Calculated properties

When Ga2 S1 Te3 Tl2 (P3m1) is calculated with LDA, the mean atomic volume is 30.0 Å³ per atom. When Hf1 In1 Nb1 (I4mm) is calculated with r²SCAN, the mean atomic volume is 20.4 Å³ per atom. We ran r²SCAN on O4 Pb3 Sr1 (I4mm) and found that its mean atomic volume is 20.5 Å³ per atom. We ran r²SCAN on Al3 Co2 Pd1 (P-3m1) and found that its mean atomic volume is 12.5 Å³ per atom. When Al1 Co1 Mn1 Ta1 (F-43m) (external pressure of 4.5 GPa) is calculated with PBEsol, the mean atomic volume is 12.4 Å³ per atom. When Ca1 Cu1 F4 (P21/c) is calculated with HSE06, the mean atomic volume is 14.0 Å³ per atom. Measurements on Ca1 Cu1 F4 (I4/mcm) find a volume of 12.43 Å³/atom (diffraction). When C1 Ga1 Hf1 Ti1 (P-3m1) is calculated with PBEsol, the mean atomic volume is 14.7 Å³ per atom. We ran SOGGA on Cr3 Mn1 Ta2 (R-3m) and found that its mean atomic volume is 13.2 Å³ per atom. When BN (F-43m) (+2.4% uniaxial strain along [001]) is calculated with r²SCAN, the mean atomic volume is 6.0 Å³ per atom. As measured, unstrained BN (F-43m) has a volume of 5.91 Å³/atom (diffraction). When Ag1 Ge1 P2 (I-42d) is calculated with r²SCAN, the mean atomic volume is 21.1 Å³ per atom. We ran r²SCAN on calcite CaCO3 and found that its mean atomic volume is 12.3 Å³ per atom. In experiments on it, the volume is 12.26 Å³/atom (diffraction). We ran SevenNet-0 (machine-learned potential) on rocksaline MgMoN2 and found that its mean atomic volume is 9.9 Å³ per atom. In experiments on it, the volume is 9.68 Å³/atom (298 K, diffraction). When B4 Ta1 V1 (P6/mmm) (1/1 SL) is calculated with vdW-DF-cx, the mean atomic volume is 8.4 Å³ per atom. When Hg1 Mg3 Se3 Te1 (P3m1) (biaxial ε_∥ = -1.2%, (11-20) plane) is calculated with PBEsol+D3, the mean atomic volume is 27.3 Å³ per atom. We ran r2SCAN+D3(BJ) on Li2 O5 Sc2 Se2 Sr3 (I4/mmm) and found that its mean atomic volume is 16.2 Å³ per atom. We ran LDA on PbS2 (I4/mcm) and found that its mean atomic volume is 22.2 Å³ per atom.